When Mg2TaIn (P4/mmm) is calculated with HSE06, the formation energy from the elements is 0.16 eV per atom.
When monoclinic BiSb₃O₈ (C2) is calculated with r2SCAN, the D_calc is 7.491 g/cm³, the average nearest-neighbor distance ⟨dNN⟩ is 2.004 Å, the lattice parameter a is 12.07 Å, the b-axis lattice constant is 4.887 Å, the cell length c is 5.453 Å and the lattice angle β of the conventional cell is 104.5 °.
When monoclinic beryllium cadmium selenide (BeCd₂Se₃) (Cc) is calculated with r²SCAN+D4, the relative permittivity εr (electronic contribution, averaged over directions) is 6.290 and the isotropically averaged refractive index n(λ → ∞) is 2.508.
When monoclinic MgSnO₃ (magnesium metastannate) (P2₁/m) is calculated with PBEsol, the volume is 13.2 Å3/atom.
We ran HISS on FeCo4 (I4/m) (remark: doubtful: it relaxed to a cell whose proportions differ from the given one's by over 8%) and found that its magnetic moment per atom is 2.29 μB/atom. In experiments on Fe0.2Co0.8 (alloy), the saturation moment per atom is 1.95 μB.
We ran r²SCAN+SOC on tetragonal Cd-In-Ga compound CdInGa₄ (I4̄m2) and found that its electronic DOS in a window of about ±0.4 eV centered on the Fermi energy is 0.355 states/eV per atom.
We ran PET-OMat-S (machine-learned potential) on beta-Ga2O3 (C2/m) (at 15 GPa) and found that its volume is 10.1 Å3/atom. Experimentally, Ga2O3 (C2/m) at ambient pressure has a volume of 10.44 Å³/atom (273 K, diffraction).
We ran HSE06 on zincblende SiGe ((111) biaxial strain, ε = +1.2%) and found that its computed band gap is 1.10 eV. Experimentally, Si0.5Ge0.5 (alloy, amorphous) has an optical gap of 1.45 eV (film, hydrogenated a-Si,Ge:H, about 50 at.% Ge, glow discharge, Tauc plot).